DFT results

According to DFT-HSE06, Zn2TiO4 in Pbam has a computed band gap of 3.89 eV. Experiment gives Zn2TiO4 (cubic inverse spinel, Fd-3m) an optical gap of 3.44 eV (direct Tauc plot, phase assigned within multiphase powder, diffuse reflectance Tauc plot). According to DFT-HSE06, Pb4Sb2O in I4/mmm has a computed band gap of 0.00 eV. At the DFT (LDA) level, Y3AsS2 in P-3m1 (on the lattice of Sc3AsS2) shows a computed band gap of 0.00 eV. According to DD-RSH-CAM, Ga2AlN3 in P3m1 (+1.5% uniaxial strain along [0001]) has a computed band gap of 3.99 eV. When Ga2AlN3 (alloy, P63mc) is measured, the band gap is 4.09 eV (film, photoluminescence peak). According to r²SCAN50+SOC, Be2Si2Bi3Sb in C2 has a computed band gap of 2.04 eV. According to DFT-HSE06, Ti4AuAg in P4/mmm has a computed band gap of 0.00 eV. According to DD-r²SCANH+SOC, B1 PbSe has a computed band gap of 0.16 eV. Experiment gives it a band gap of 0.27 eV (cubic, 300 K). According to DFT-PBEsol, Y2In2AlN5 in R-3m (+3% shear strain between [0001] and [11-20]) has a computed band gap of 1.30 eV. At the PBEsol+DMFT level, WVC2 in Amm2 shows a computed band gap of 0.00 eV. According to DFT-HSE06, CsBeBr3 in Cmc21 has a computed band gap of 5.69 eV. According to DFT-PBEsol, ordered Nb0.5Ta0.5Al in Cmmm has a computed band gap of 0.00 eV. At the DFT-HSE06 level, Ta2V4C3N3 in P3m1 shows a computed band gap of 0.00 eV. According to PBEsol0, ZnS in P3m1 has a computed band gap of 3.94 eV. In the lab, ZnS (phase not stated) shows a band gap of 3.68 eV (300 K, direct). According to r²SCAN50+SOC, α-cristobalite GeO2 in P41212 has a computed band gap of 9.52 eV. Experiment gives GeO2 (rutile, P42/mnm) a band gap of 4.68 eV. At the DFT-HSE06 level, HfZrPb in P4/nmm shows a computed band gap of 0.00 eV. At the BEEF-vdW level, BaCdAu2Zn in F222 shows a computed band gap of 0.00 eV. At the DFT-HSE06 level, ZnSnSb2 in R3m shows a computed band gap of 0.00 eV. In experiments on ZnSnSb2 (chalcopyrite, I-42d), the band gap is 0.4 eV. According to N12, PbCl4 in C2/c has a computed band gap of 1.77 eV. At the r²SCAN+rVV10 level, Na2Ni2PdSe4 in C2/m shows a computed band gap of 0.23 eV. At the DFT-PBEsol level, CuInSb in P3m1 shows a computed band gap of 0.00 eV. At the vdW-DF3-opt1 level, Ba3Sc2WO9 in P-3m1 shows a computed band gap of 2.54 eV. At the HISS level, LaYSbSe in P2/m shows a computed band gap of 0.00 eV. At the r²SCANh level, AuInS2 in R-3m shows a computed band gap of 1.86 eV. At the DFT-r2SCAN level, LaCuS2 in P3m1 shows a computed band gap of 1.83 eV.